First-principles data

Within LDA, a sheet of 1T-VTe2 (P-3m1) (4 layers) is found to have a workfunction of 5.0 eV. In experiments on VTe2 (P-3m1), the work function is 4.7 eV (film, 1 layer, (001) face, 300 K, synchrotron photoemission).

Within PBE, the (100) facet of ordered PdSn₀.₅Ge₀.₅ (Pmn2₁, orthorhombic) (slab thickness = 3.6 Å) is found to have a workfunction of 4.4 eV.

Within PBE, ordered Mg₀.₇₅Cd₀.₁₂₅Hg₀.₁₂₅F₂ (C2/m, monoclinic) (remark: doubtful: the cell isn't fully relaxed) is found to have an electron effective mass m* of 0.89 m_0.

A (111) film of Au (about 12 Å thick, with Ni for the outermost Au) was studied in PBEsol, where its net spin moment equals 0.3 μB per atom.